crystal  symmetry  case  functional  remark  result  lab value
Rb3SbSe4  I-43m, cubic  -  PET-OMAD-S (machine-learned potential)  without LO-TO splitting  top zone-centre optical mode 234 cm⁻¹  -
VRuP  F-43m, cubic  -  r2SCAN  -  average electron effective mass 0.45 m_e  -
In2GaTe2Se  P-3m1  +1.5% biaxial strain in the (11-20) plane  r2SCAN  doubtful  DOS near EF (about ±0.2 eV) 0.410 states/eV per atom  -
ZrTi2InC  P4/mmm, tetragonal  -  r2SCAN  -  c-axis resistivity–mean free path product 13.46 10⁻¹⁶ Ω m²  -
AlVO4  P2/c  -  SevenNet-l3i5 (machine-learned potential)  -  atomic volume 9.5 Å³ per atom  -
Ti2W2N3  I4/mmm, tetragonal  -  r2SCAN  -  electron-phonon resistivity at 300 K 21.8 μΩ-cm  -
potassium iodate  R3c, rhombohedral  -  optPBE-vdW  -  atomic volume 18.2 Å³ per atom  KIO3 (P1): volume = 17.76 Å³/atom (diffraction)
InAl5AsSb5  P3m1, trigonal  -  HSE06  -  theoretical band gap 1.16 eV  -
WRu2Ag  Cmcm, orthorhombic  -  r2SCAN  -  electron-phonon coupling constant λ 0.707; electronic MFP λe (T = 300 K) 2.005 nm  -
SbGa2NAs2  Imm2, orthorhombic  -  PET-MAD-S 1.6 (machine-learned potential)  doubtful: it relaxed to a cell whose proportions differ from the given one's by over 8%  formation energy from the elements 0.07 eV atom⁻¹  -
TiMo2Ru  Immm, orthorhombic  -  PBEsol  -  polycrystalline Poisson's ratio ν (Hill average) 0.300; polycrystalline longitudinal sound velocity 6.507 km/s; polycrystalline shear wave velocity 3.478 km/s; θD^el 471.3 K  -
ordered Sc0.8Al0.2N  Immm, orthorhombic  -  PET-OMAD-S (machine-learned potential)  without LO-TO splitting  top zone-centre optical mode 696 cm⁻¹  -
Mg4AuCu  I422, tetragonal  -  LDA  -  lowest zone-center optical phonon frequency (negative if imaginary) 116.1 cm⁻¹  -
BaAu2GaGe  I-4m2, tetragonal  -  LDA (VWN)  -  DOS near EF (about ±0.2 eV) 0.459 states/eV per atom  -
SbNO  Cc, monoclinic  -  PBEsol  -  theoretical band gap 1.26 eV  -
RuAlCl6  R-3m, rhombohedral  -2% axial strain in the [0001] direction  r2SCAN+rVV10  not the ground state; doubtful: the run may have ended in a false, metastable or unconverged electronic or spin state  theoretical band gap 0.00 eV  -